Ti3Si (Fm-3m) by optB86b-vdW => single-crystal elastic constant C12 128.0 GPa, single-crystal elastic constant C44 70.38 GPa, highest spin magnetic moment among all atomic sites 0.807 Bohr magnetons, Poisson's ratio (Voigt–Reuss–Hill average) 0.377, v_L (polycrystal) 6.303 km/s, transverse wave speed c_T in a polycrystalline solid 2.799 km/s
WBa₂O₅ (No. 62), +1.5% shear deformation between [001] and [100] by CAM-B3LYP => computed E_g 7.50 eV; vs lab value: unstrained WBa2O5 (Pnma): band gap = 3.9 eV (powder, UV-vis diffuse reflectance)
Pb₂SrSe₃ (No. 71) by PET-OMAD-S (machine-learned potential) => softest optical mode frequency at q = 0 (negative if unstable) 42.92 cm^-1
MnFe2Ni8 (C2/m) by PET-OMat-S (machine-learned potential) => heat of formation -0.07 eV per atom
strontium hafnium oxide (No. 194) by SevenNet-0 (machine-learned potential) => V/N 14.8 A^3/atom
Ni₅IrWTa (No. 38) by vdW-DF-cx => electronic density of states near the Fermi level (within about 0.2 eV) 0.692 states/eV per atom
half-Heusler NiTiGe, +1.6% uniaxial deformation along [111] by HLE16 => direction-averaged hole mass m_h (harmonic mean) 1.075 mₑ
Ni₄Pt₃PdMn₆ (No. 1) by r²SCAN (remark: not the ground state) => heat of formation -0.32 eV per atom
GaAl4AsSb4 (Imm2) by r²SCAN => V/N 28.1 A^3/atom
calcium scandium oxide (No. 62), +5.4% shear deformation between [100] and [010] by MN12-SX => computed E_g^dir 5.477 eV
Heusler NbCo2Al (Fm-3m), -0.5% uniaxial strain along [001] by r²SCAN => electronic density of states near the Fermi level (within about 0.2 eV) 0.212 states/eV per atom, Fermi velocity averaged over the Fermi surface 4.626 10⁵ m/s, spin polarization around the Fermi energy 99.98 %, highest spin magnetic moment among all atomic sites 1.188 Bohr magnetons; vs lab value: unstrained NbCo2Al (Fm-3m): ordered moment = 0.67 μB (for Co)
YTeS (No. 8) by MACE-MPA-0 (machine-learned potential) => bulk elastic modulus 48 GPa